First-principles data

Calculations on Ba3Ho2P4S16 in Pbcn, no. 60 with GGA-PBE yield a lattice parameter a of 19.396 angstrom, a unit-cell parameter b of 10.417 angstrom and a c lattice constant of 12.755 angstrom. When Ba3Ho2P4S16 (Pbcn) is measured, a = 19.088, b = 10.248, c = 12.565 Å (293 K, diffraction, on the paper's own axes).

With BEEF-vdW, we obtain for NbBr5 (niobium(V) bromide) in P-1, no. 2 a lattice parameter a of 6.925 angstrom, a unit-cell parameter b of 7.523 angstrom, a c lattice constant of 10.161 angstrom, an angle between the b and c axes of 109.34 °, a β of 91.16 ° and a γ of 116.07 °.